Calculated properties

intermetallic MoPt2 (Immm) | DFT-r2SCAN | cell volume per atom 15 Å³ per atom; vs observed: volume 15.06 Å³/atom (diffraction)
strontium lanthanum tantalum nitride Sr2LaTaN4 (Pmn2_1), valence-band holes | HSE06 + spin-orbit coupling | S at carrier concentration 1e+18 cm⁻³ and T = 900 K 764 uV/K | S at carrier concentration 1e+19 cm⁻³ and T = 900 K 566 uV/K | S at carrier concentration 1e+20 cm⁻³ and T = 900 K 369 uV/K | S at carrier concentration 1e+21 cm⁻³ and T = 900 K 184 uV/K